rhombohedral Pb<sub>5</sub>C<sub>4</sub>Ge (space group R3m, No. 160); PBEsol; formation energy: 1.30 eV atom⁻¹
hexagonal Co<sub>3</sub>Fe (space group P-6m2, No. 187); RPBE; net magnetic moment μ: 1.83 Bohr magnetons per atom
tetragonal BaTiO3 (space group P4mm); PBE (remark: without LO-TO splitting); highest optical phonon frequency at Γ: 574 cm⁻¹ [observed: highest zone-centre phonon = 520 cm⁻¹ (tetragonal perovskite, powder, 300 K, Raman spectroscopy)]
monoclinic Na<sub>3</sub>AgH<sub>4</sub>O<sub>4</sub> (space group Cm, No. 8), -2.25% uniaxial strain along [010]; PBEsol; longest Ag bond length in the first coordination shell: 2.607 Å
cubic La<sub>5</sub>Mn<sub>3</sub>In<sub>2</sub> (space group I2<sub>1</sub>3, No. 199); PBE; lattice parameter along the a axis: 10.35 Å
hexagonal Gd<sub>3</sub>ZnGaS<sub>7</sub> (space group P6<sub>3</sub>, No. 173); PBE+U; formation energy: -1.81 eV atom⁻¹
cubic RuNiSi (space group F-43m, No. 216); PET-OMat-S (machine-learned potential); lowest ω<sub>opt</sub>(Γ) (< 0 if imaginary): 215.2 cm⁻¹
tetragonal ScMnBC (space group P4mm, No. 99); MACE-MPA-0 (machine-learned potential); G<sub>H</sub>: 48.24 GPa; Hill-averaged Young's modulus: 129.3 GPa; elastic constant C<sub>11</sub>: 205.0 GPa; elastic constant C<sub>12</sub>: 127.7 GPa; elastic constant C<sub>13</sub>: 62.72 GPa; elastic constant C<sub>33</sub>: 303.8 GPa
Zr2CN (space group R-3m), -1% biaxial strain in the (0001) plane; PBEsol; D(E) averaged from about 0.2 eV below to about 0.2 eV above E<sub>F</sub>: 0.251 states/eV per atom; Fermi velocity averaged over the Fermi surface: 8.128 10⁵ m/s; strain energy per atom: 4.112 meV per atom; ⟨σ<sub>∥</sub>⟩ (tension positive): -5.391 GPa
Ag4VO4 (space group I-4); PBEsol; volume per atom: 14.3 Å3/atom
SnSi3Ge4 (space group P-4m2), +1.6% uniaxial strain along [001]; PBE; volume per atom: 23.9 Å3/atom
CdZnTe2 (space group R3m); HSE06@PBE; theoretical E<sub>g</sub>^dir: 1.524 eV
In3Ga2P2As3 (space group R3m); PBE0; theoretical VBM–CBM gap: 1.28 eV
orthorhombic NaAuClI (space group Pmm2, No. 25); PBE+D3(BJ); volume per atom: 26.5 Å3/atom
beta-Si<sub>3</sub>N<sub>4</sub> (space group P6<sub>3</sub>/m, No. 176), -1% uniaxial strain along [1-100]; PBEsol+D3(BJ); volume per atom: 10.3 Å3/atom [observed: unstrained Si3N4 (P63/m): volume = 10.40 Å³/atom (295 K, diffraction)]
FeOCl, sheet; PBEsol; work function: 6.32 eV